ZrTiN$_2$Cl$_2$ (Pmm2, #25)
functional: PBE+D3(BJ)
average volume per atom: 18.0 A^3/atom

willemite-II trisilicon tetranitride (I$\bar{4}$3d, #220)
functional: PBEsol
average volume per atom: 9.7 A^3/atom
observed: Si3N4 (P63/m): volume = 10.39 Å³/atom (200 K, diffraction)

Ca$_4$Cl$_5$F$_3$ (P$\bar{4}$3m, #215)
functional: r²SCAN
average volume per atom: 21.1 A^3/atom

CuAgInGaO4 (P3m1)
functional: SevenNet-0 (machine-learned potential)
average volume per atom: 13.4 A^3/atom

GeSn3O4 (P4/mmm)
functional: PBE
average volume per atom: 16.2 A^3/atom

hcp rhenium (P6$_3$/mmc, #194), at a pressure of 5 GPa
functional: LDA
average volume per atom: 14.2 A^3/atom
observed: Re (P63/mmc) at ambient pressure: volume = 14.71 Å³/atom (diffraction)

Cs$_2$SrV$_4$O$_{12}$ (cesium strontium vanadium oxide) (P4/mmm, #123)
functional: PBEsol
average volume per atom: 18.3 A^3/atom
observed: volume = 18.40 Å³/atom (diffraction)

Al$_2$NP (P3m1, #156), -1% (11$\bar{2}$0) biaxial strain
functional: PET-OMAD-S (machine-learned potential)
average volume per atom: 14.8 A^3/atom

Li$_2$MgPb intermetallic (P6$_3$/mmc, #194)
functional: MACE-MPA-0 (machine-learned potential)
average volume per atom: 22.7 A^3/atom
observed: Li2MgPb (Fm-3m): volume = 19.49 Å³/atom (diffraction)

Al$_2$MnNi intermetallic (P4/mmm, #123), -1.5% (100) biaxial strain
functional: MACE-MPA-0 (machine-learned potential)
average volume per atom: 12.4 A^3/atom

Ta2NbPS10 (Pmm2), at 1 GPa
functional: r²SCAN
remark: doubtful: the cell's symmetry or starting geometry may have kept it from a lower structure
average volume per atom: 22.3 A^3/atom

BaSrHf₂O₆ (P4/mmm), P4/mmm order with 67% unlike pairs
functional: r²SCAN
average volume per atom: 14.1 A^3/atom

SrAg$_4$As$_2$ (strontium silver arsenide) (R$\bar{3}$m, #166)
functional: revPBE
average volume per atom: 22.4 A^3/atom

tin(II) oxide (Pmn2$_1$, #31)
functional: rev-vdW-DF2
average volume per atom: 20.2 A^3/atom
observed: SnO (P4/nmm): volume = 18.13 Å³/atom (296 K, diffraction)

Rb$_2$WCl$_6$ (rubidium tungsten chloride) (Fm$\bar{3}$m, #225)
functional: PBE
average volume per atom: 29.5 A^3/atom
observed: volume = 27.42 Å³/atom (293 K, diffraction)

tricesium bismuthide (Fm$\bar{3}$m, #225)
functional: SCAN
average volume per atom: 50.7 A^3/atom

La$_2$CrO$_6$ (lanthanum chromium oxide) (I$\bar{4}$2m, #121), -1.5% (001) biaxial strain
functional: PET-OMat-S (machine-learned potential)
average volume per atom: 15.8 A^3/atom
observed: unstrained La2CrO6 (C2/c): volume = 14.26 Å³/atom (diffraction)

ZrPd$_5$ intermetallic (F$\bar{4}$3m, #216)
functional: PBEsol
average volume per atom: 15.9 A^3/atom

HfTi$_2$MoN$_4$ (hafnium titanium molybdenum nitride) (P3m1, #156), at a pressure of 6 GPa
functional: PET-MAD-S 1.6 (machine-learned potential)
average volume per atom: 9.8 A^3/atom

In3GaO6 (R3)
functional: PBEsol
average volume per atom: 11.9 A^3/atom

berlinite (aluminium orthophosphate), -1.6% (11$\bar{2}$0) biaxial strain
functional: r²SCAN
average volume per atom: 12.6 A^3/atom
observed: unstrained AlPO4 (P3221): volume = 12.88 Å³/atom (298 K, diffraction)

cubic barium metatitanate
functional: rigid-ion Morse (force field)
average volume per atom: 12.8 A^3/atom
observed: volume = 13.14 Å³/atom (298 K, diffraction)

IrNi$_3$Si$_4$ (iridium nickel silicide) (Pmc2$_1$, #26)
functional: PBE
average volume per atom: 12.9 A^3/atom

lead zirconate titanate 50/50 (P4mm, #99)
functional: PBE
average volume per atom: 14.3 A^3/atom